First-principles data

In experiments on Al2Cu (I4/mcm), the volume is 14.96 Å³/atom (diffraction). DFT (r2SCAN) predicts that θ-Al$_{2}$Cu has a V/N of 14.4 Å³/atom.
PBE+D3(BJ) predicts that InSe (indium monoselenide) [R3m] has a V/N of 29.0 Å³/atom.
DFT (PBEsol) predicts that LiMoC$_{2}$ [R$\bar{3}$m] has a V/N of 10.3 Å³/atom.
SevenNet-0+D3(BJ) (machine-learned potential) predicts that La$_{3}$YO$_{6}$ [P3m1] has a V/N of 15.6 Å³/atom.
PET-OMat-S (machine-learned potential) predicts that ScInN$_{2}$ [P4/mmm] has a V/N of 12.3 Å³/atom.
PET-OMat-S (machine-learned potential) predicts that MoCoSi [F-43m] has a V/N of 14.2 Å³/atom.
When GeO2 (P3221) is measured, the volume is 13.53 Å³/atom (diffraction). DFT-LDA gives α-quartz GeO2 [P3221] a V/N of 12.9 Å³/atom.
PET-OMat-S (machine-learned potential) gives HgCdTe$_{2}$ [P$\bar{4}$m2] a V/N of 36.7 Å³/atom.
PET-OMat-S (machine-learned potential) predicts that Sc4Au4Sn3Ge [P-43m] has a V/N of 22.5 Å³/atom.
DFT (PBE) predicts that Mg3O2Se [P-3m1] has a V/N of 13.1 Å³/atom.
DFT (PBEsol) predicts that KNbS$_{3}$ [R3m] has a V/N of 22.9 Å³/atom.
DFT (PBEsol) gives GeSiCSn [R3m] a V/N of 18.4 Å³/atom.
Measurements on KBiS2 (R-3m) find a volume of 27.18 Å³/atom (293 K, diffraction). MACE-MPA-0 (machine-learned potential) gives KBiS$_{2}$ (potassium bismuth sulfide) [R$\bar{3}$m] a V/N of 27.9 Å³/atom.
DFT (PBE) predicts that monoclinic ordered Cd<sub>0.25</sub>Hg<sub>0.75</sub>S<sub>0.125</sub>Se<sub>0.125</sub>Te<sub>0.75</sub> [Pm, No. 6] has a V/N of 34.7 Å³/atom.
PET-MAD-S 1.6+D3(BJ) (machine-learned potential) predicts that CdHg$_{4}$Te$_{5}$ [R3m] has a V/N of 34.8 Å³/atom.
In experiments on BaPSe3 (P21/c), the volume is 28.68 Å³/atom (diffraction). MACE-MPA-0+D3(BJ) (machine-learned potential) predicts that BaPSe3 [P21/c] has a V/N of 28.7 Å³/atom.
DFT (PBE) gives monoclinic copper germanium sulfide a V/N of 18.9 Å³/atom.
As measured, Ag2Se (P212121) has a volume of 19.80 Å³/atom (diffraction). SevenNet-0 (machine-learned potential) gives Ag2Se [Cmcm] a V/N of 24.2 Å³/atom.
DFT (PBEsol) gives Ba3Zr2SnO9 [Cmmm] a V/N of 14.5 Å³/atom.
Measurements on Rh (Fm-3m) find a volume of 13.75 Å³/atom (diffraction). DFT (PBEsol) gives fcc rhodium metal a V/N of 13.5 Å³/atom.
revTPSS predicts that Hf3ZrN4 [Pm-3m] has a V/N of 11.6 Å³/atom.
vdW-DF gives SnPtS4 [C2/m] a V/N of 23.7 Å³/atom.
MACE-MPA-0 (machine-learned potential) gives CoNiTiSnO$_{6}$ [R3] a V/N of 11.1 Å³/atom.
r2SCAN+D3(BJ) predicts that WMoSe4 [Cm] has a V/N of 20.5 Å³/atom.
AM05 gives MgZn$_{2}$O$_{3}$ [Cm] a V/N of 12.0 Å³/atom.
DFT (PBEsol) predicts that Al2SbP [P-4m2] has a V/N of 24.5 Å³/atom.
PET-MAD-S 1.6+D3(BJ) (machine-learned potential) gives BiSbSe$_{3}$ [R3m] a V/N of 27.9 Å³/atom.
Measurements on LiSbO3 (Pnna) find a volume of 10.78 Å³/atom (diffraction). r2SCAN+D3(BJ) predicts that LiSbO$_{3}$ (lithium antimonate) [R$\bar{3}$] has a V/N of 11.1 Å³/atom.
PBE+D3(BJ) gives BiSb3Se2Te4 [Cm] a V/N of 30.0 Å³/atom.
DFT (PBE) gives ScGaInAlO$_{6}$ [Cm] a V/N of 12.3 Å³/atom.
DFT (PBEsol) predicts that RbFeCl3 [P63/mmc] has a V/N of 24.2 Å³/atom.
MACE-MPA-0 (machine-learned potential) predicts that Sc$_{2}$TaNbO$_{8}$ [P2] has a V/N of 12.0 Å³/atom.